{"compound": "rhombohedral Cl₃CsPb", "space_group": "R3m", "system": "+1% biaxial strain in the (0001) plane, other dimensions held", "method": "SevenNet-l3i5 (machine-learned potential)", "remark": "without LO-TO splitting", "highest Γ-point phonon frequency [1/cm]": 102}
{"compound": "rutile NbO₂", "space_group": "P4₂/mnm", "system": "at 6 GPa", "method": "r2SCAN+rVV10", "D(E) averaged from about 0.2 eV below to about 0.2 eV above EF [states/eV per atom]": 0.439}
{"compound": "perovskite KO₃Ta", "method": "PBEsol", "V/N [Å³/atom]": 12.7, "lab value": "volume 12.69 Å³/atom (298 K, diffraction)"}
{"compound": "trigonal O₂Ti", "space_group": "P3₁21", "system": "-0.5% uniaxial strain along [0001]", "method": "PBE", "conduction-band effective mass [m0]": 1.20, "lab value": "unstrained O2Ti (anatase, I41/amd): electron mass 1 m_e (approximate)"}
{"compound": "orthorhombic BaO₆SnZr₂", "space_group": "Pmm2", "method": "PBEsol", "remark": "doubtful", "reciprocal of the direction-averaged inverse hole effective mass [m0]": 2.293}
{"compound": "orthorhombic ordered W₀.₇₅Mo₀.₂₅Se₂", "space_group": "Pmm2", "system": "-0.8% uniaxial strain along [100]", "method": "rev-vdW-DF2", "V/N [Å³/atom]": 20.5}
{"compound": "trigonal ordered ReSSe₀.₅Te₀.₅", "space_group": "P3m1", "method": "PBE+D3(BJ)", "V/N [Å³/atom]": 19.0}
{"compound": "perovskite HgO₃Ti", "space_group": "R3̄c", "method": "PBEsol", "reciprocal of the direction-averaged inverse hole effective mass [m0]": 3.522}